Task: estimate the rev-vdW-DF2 result for PdBrCl (space group P2/c, no. 13) (superlattice, 2/2 stacking).
Answer: heat of formation -0.5 eV per atom

Q: What does PBEsol give for molybdenum mononitride (MoN) (space group P6₃/mmc, no. 194)?
A: The heat of formation is -0.6 eV per atom.
Experiment gives MoN (phase not stated) a formation enthalpy of -17 kcal/mol.

Task: estimate the SCAN result for ordered AlAs₀.₅P₀.₅ (space group Pmmn, no. 59) (superlattice, 2/2 stacking) (remark: doubtful: it includes the strain energy of another functional's geometry).
Answer: heat of formation -0.3 eV per atom

Task: estimate the PBEsol result for Ni2MnIn (space group Fm-3m).
Answer: heat of formation -0.1 eV per atom
Measurements on it find a formation enthalpy of -98 kJ/mol (give or take 0.021, by direct reaction calorimetry).